Calculated properties

Bi₂Te₃, atomically thin sheet by GGA-PBEsol -> a-axis lattice constant 4.337 Å, average nearest-neighbor distance 3.076 Å, thickness between the outermost atoms 7.505 Å, minimum distance from Bi to its nearest neighbors 3.039 Å, maximum distance from Bi to its first-shell neighbors 3.224 Å
AsNi₃ (space group P6₃/mmc, #194) by GGA-PBEsol -> a-axis lattice constant 5.032 Å, unit-cell parameter c 4.054 Å, mass density 9.376 g/cc, average nearest-neighbor distance 2.492 Å
ordered SrGa₁.₅Al₂.₅ (space group P2, #3), -3.6% uniaxial strain along [001] by GGA-PBEsol -> a-axis lattice constant 6.196 Å, unit cell dimension b 6.307 Å, unit-cell parameter c 6.079 Å, mass density 4.103 g/cc, average nearest-neighbor distance 2.715 Å, minimum distance from Ga to its nearest neighbors 2.482 Å
LaCo2As2 (space group I4/mmm), +1.5% biaxial strain in the (001) plane by GGA-PBEsol -> a-axis lattice constant 4.087 Å, unit-cell parameter c 10.03 Å, mass density 8.058 g/cc, average nearest-neighbor distance 2.508 Å, minimum distance from As to its nearest neighbors 2.335 Å, maximum distance from As to its first-shell neighbors 2.335 Å; vs expt.: unstrained LaCo2As2 (I4/mmm): a = 4.044, c = 10.52 Å (298 K, diffraction)
CuMnSb (space group I4̄m2, #119), +2% biaxial strain in the (001) plane by GGA-PBE -> a-axis lattice constant 4.407 Å, unit-cell parameter c 5.924 Å, mass density 6.934 g/cc, average nearest-neighbor distance 2.655 Å, minimum distance from Sb to its nearest neighbors 2.655 Å, maximum distance from Sb to its first-shell neighbors 2.655 Å
1T-PtSe₂, at 0.5 GPa by PBE+D3(BJ) -> a-axis lattice constant 3.768 Å, unit-cell parameter c 4.787 Å, mass density 9.959 g/cc, average nearest-neighbor distance 2.524 Å, minimum distance from Se to its nearest neighbors 2.524 Å, maximum distance from Se to its first-shell neighbors 2.524 Å; vs expt.: PtSe2 (P-3m1) at ambient pressure: density 9.53 g/cm³; PtSe2 (trigonal, C6, P-3m1) at ambient pressure: a = 3.724, c = 5.062 Å
C₅Si₃W₂ (space group I4̄m2, #119), -1% biaxial strain in the (001) plane by r²SCAN -> a-axis lattice constant 3.115 Å, unit-cell parameter c 23.27 Å, mass density 7.529 g/cc, average nearest-neighbor distance 1.917 Å, minimum distance from W to its nearest neighbors 1.983 Å, maximum distance from W to its first-shell neighbors 2.068 Å
SeTeV (space group P6̄m2, #187), -2.4% biaxial strain in the (0001) plane by rev-vdW-DF2 -> a-axis lattice constant 3.361 Å, unit-cell parameter c 13.39 Å, mass density 6.527 g/cc, average nearest-neighbor distance 2.590 Å, minimum distance from Se to its nearest neighbors 2.503 Å, maximum distance from Se to its first-shell neighbors 2.503 Å
H₂Sr (space group Fm3̄m, #225) by r²SCAN -> a-axis lattice constant 5.860 Å, mass density 2.959 g/cc, average nearest-neighbor distance 2.537 Å; vs expt.: H2Sr (distorted PbCl2 type, Pnma): density 3.27 g/cm³
BaO₆SnZr₂ (space group Pmm2, #25) by r²SCAN -> a-axis lattice constant 4.170 Å, unit cell dimension b 8.353 Å, unit-cell parameter c 4.238 Å, mass density 6.012 g/cc, average nearest-neighbor distance 2.154 Å, minimum distance from O to its nearest neighbors 1.985 Å
BiKS₂ (space group R3̄m, #166) by GGA-PBE -> a-axis lattice constant 4.158 Å, unit-cell parameter c 22.34 Å, mass density 4.649 g/cc, average nearest-neighbor distance 2.959 Å; vs expt.: a = 4.129, c = 22.09 Å (293 K, diffraction)
α-CW₂ (space group P3̄m1, #164), -0.8% biaxial strain in the (0001) plane by GGA-PBEsol -> a-axis lattice constant 3.008 Å, unit-cell parameter c 4.684 Å, mass density 17.18 g/cc, average nearest-neighbor distance 2.110 Å, minimum distance from W to its nearest neighbors 2.110 Å, maximum distance from W to its first-shell neighbors 2.110 Å; vs expt.: unstrained CW2 (Mo2C type, P-3m1): density 17.2 g/cm³ (pycnometer); unstrained CW2 (α, C6 type, P-3m1): a = 3.001, c = 4.728 Å (at 33.3 at.% C)